Calculated properties

Crystal & Space group & Functional & Bulk modulus B_0 [GPa] & measured \\
\hline
SrCaY4O8 & No. 38 & SevenNet-0 (machine-learned potential) & 110 & - \\
MnB4 & No. 58 & SevenNet-0 (machine-learned potential) & 204 & MnB4 (monoclinic, Peierls-distorted, P21/c): bulk modulus 254 GPa (synchrotron powder X-ray diffraction in diamond anvil cell) \\
TaV3Pt4 & No. 42 & SevenNet-0 (machine-learned potential) & 221 & - \\
Zr3S5Te & No. 146 & PET-OMat-S+D3(BJ) (machine-learned potential) & 34 & - \\